Simulation summary

anti-CdI2-type CTa2(11-20) surface, 7.7 Å film by DFT (PBE) → DOS near E_F (about ±0.2 eV) 0.633 states/eV per atom
BiS2Sb3Te4 [Cm], neutral Vac_{Te} (site 4 of 4), 30-atom cell, from the pure elements by r2SCAN+D4 (remark: doubtful: it includes the strain energy of another functional's geometry) → formation enthalpy 1.4 eV
KSbSe2 [P2/c], Br_{Se} (site 2 of 2), 1 in 16 by DFT (PBE) → lattice constant a 6.605 Å, unit cell dimension b 6.646 Å, lattice parameter c 13.65 Å, mean separation between the doped site and its nearest neighbour (NN) 3.259 Å, volume change per atom -0.694 %
MnP-type ZrTe [Pnma], (001) surface, 10.5 Å film by DFT-LDA → DOS near E_F (about ±0.2 eV) 0.916 states/eV per atom
ReS4Sn [P-6m2], I_{S} (next to 3 Re), 1 in 16 by optB88-vdW → energy of substitution 1.3 eV
Ge2N8Si3Zr [Pm] by DFT (PBEsol) → mean bond length at the Ge site for 4-fold coordination 1.853 Å, mean bond length at the Zr site for 4-fold coordination 2.007 Å
Hf3S8Ti [P2/m] by PET-MAD-S 1.6+D3(BJ) (machine-learned potential) (remark: without LO-TO splitting) → highest Γ-point phonon frequency 338 cm^-1
As2Ba2Pb(100) surface [Cmc21], 4.5 Å film by MACE-MPA-0 (machine-learned potential) → surface energy 0.3 J m⁻²
AlF3 [R-3m] by PET-MAD-S 1.6 (machine-learned potential) → incompressibility 129 GPa; vs experiment: AlF3 (R-3c): bulk modulus = 53.06 GPa (powder, 295 K, diamond-anvil X-ray diffraction)
LaZn3Pb2 [P6/mmm] by DFT (PBEsol) → mean atomic volume 23 Å³/atom
rocksalt MgS(001) surface, 12.9 Å film by DFT (PBEsol) → E_vac − E_VBM 5.5 eV
Al3GaSb4 [P-4m2] by optB88-vdW → calculated widest band gap in the vicinity of the Fermi level 0.970 eV, calculated E_LUMO − E_HOMO 0.970 eV
NiCuAl [I4mm], Ga substituting for Al, 1 in 9 by DFT (PBEsol) → DOS near E_F (about ±0.4 eV) 0.431 states/eV per atom
GeSiTi(110) surface [Fdd2], 8.5 Å film by PET-OMAD-S (machine-learned potential) → surface energy 1.7 J m⁻²
LaMn2Ge2 [I4/mmm], (101) surface, 7.6 Å film by DFT (PBE) → DOS near E_F (about ±0.2 eV) 0.741 states/eV per atom, spin polarization P close to the Fermi level -10.55 %, max. atomic spin moment m_s 3.084 μB
Sb2Se3 [Pnma], freestanding sheet, 1 layer by PBE+D3(BJ) → E_f -0.1 eV atom⁻¹